DFT results

According to PET-OMAD-S (machine-learned potential), zinc-blende GaSb [F-43m, no. 216] (+3% uniaxial strain parallel to [111]) (remark: without LO-TO splitting) has a highest optical phonon frequency at Γ of 211 1/cm. As measured, GaSb (F-43m) has a highest zone-centre phonon of 226 cm⁻¹ (by Raman scattering, on a bulk sample).
At the PBEsol level, tetragonal YTaO4 [P-4m2, no. 115] shows a calculated band-gap energy of 2.32 eV. When YTaO4 (phase not stated) is measured, the optical gap is 5.1 eV (absorbance spectrum).
At the PBE+D3(BJ) level, trigonal ordered GaTe0.25Se0.75 [P3m1, no. 156] (at a pressure of 4 GPa) shows a ΔV/V0 of -9.165 %.
At the PBE level, tetragonal TaPtGe [P4/nmm, no. 129] shows a density of electronic states g(E) within roughly 0.2 eV on either side of the Fermi level of 0.675 states/eV per atom.
According to PBE, HoSb [Fm-3m] (on the lattice of HoBi) has a net magnetic moment μ of 1.88 Bohr magnetons per atom.
At the SevenNet-l3i5+D3(BJ) (machine-learned potential) level, monoclinic ordered AlAs0.75Sb0.25 [Cm, no. 8] (-0.5% isotropic strain within the (010) plane) shows a V/N of 24.4 Å³/atom.
At the PBE level, Fe2CoSi [P4/mmm] shows a density of electronic states g(E) within roughly 0.2 eV on either side of the Fermi level of 0.829 states/eV per atom, a ⟨vF⟩ of 1.979 10⁵ m/s, a spin polarisation near the Fermi level of -52.93 % and a maximum local spin moment of 2.193 Bohr magnetons.
At the HSE06@PBE level, orthorhombic Cs2SnBr2I4 [Imm2, no. 44] (-0.8% uniaxial strain parallel to [001]) shows a calculated band-gap energy of 1.25 eV. When Cs2SnBr2I4 (alloy, Fm-3m) is measured, the band gap is 1.4 eV (film, from diffuse reflectance spectra).
At the r²SCAN level, hexagonal PbGe [P6_3mc, no. 186] shows a compression modulus of 43 GPa.
At the r²SCAN+rVV10 level, tetragonal Ca2PbSnF8 [P4mm, no. 99] shows a calculated direct gap Eg,dir of 3.718 eV.
According to PBEsol, cubic Ta4C [Pm-3m, no. 221] has a density of electronic states g(E) within roughly 0.2 eV on either side of the Fermi level of 0.813 states/eV per atom.
At the r²SCAN level, hexagonal MoVS4 [P-6m2, no. 187] shows a net magnetic moment μ of 0.16 Bohr magnetons per atom.
According to PBEsol, cuprite (Cu2O) (+1.5% uniaxial strain parallel to [111]) has an a of 4.249 Å, a density of 6.197 g/cc, an average nearest-neighbour interatomic distance of 1.840 Å, a shortest O–X distance (X in the first shell) of 1.840 Å, a longest center-to-vertex distance in the O coordination polyhedron of 1.841 Å and an average strain perpendicular to the loading direction of -0.749 %. Experimentally, unstrained Cu2O (Pn-3m) has a = 4.27 Å. Experimentally, unstrained Cu2O (cuprite, Pn-3m) has a density of 6.1047 g/cm³ (299 K, X-ray density).
At the r²SCAN level, rock-salt CrN [Fm-3m, no. 225] (remark: not the ground state) shows a net magnetic moment μ of 1.46 Bohr magnetons per atom.
According to PW91, monoclinic ordered Mg0.25Cd0.25Zn0.5O [Cm, no. 8] (-1.5% uniaxial strain parallel to [010]) has a V/N of 13.3 Å³/atom.
At the MACE-MPA-0 (machine-learned potential) level, orthorhombic Ge3TiO8 [Immm, no. 71] shows a V/N of 10.0 Å³/atom.